Crystal; Space group; measured; Functional; Volume [Å³ per atom]
SnPbCd2K4; Amm2, orthorhombic; -; r2SCAN; 37.9
BaNi2Ge; P63/mmc; -; PBEsol; 19.9
Ti2HfN; Cmmm, orthorhombic; -; MACE-MPA-0 (machine-learned potential); 15.0
Ga3AuAg3; Amm2, orthorhombic; -; r2SCAN; 17.2
Ca8PN4; F-43m, cubic; -; PET-OMat-S (machine-learned potential); 22.8
PdGe3P2; P1, triclinic; -; HSE06; 18.5
Bi2Ag3CuO8; P-1, triclinic; -; SevenNet-0 (machine-learned potential); 13.2
hcp Ni; P63/mmc, hexagonal; Ni (Fm-3m): volume 10.94 Å³/atom (diffraction); EAM (force field); 10.7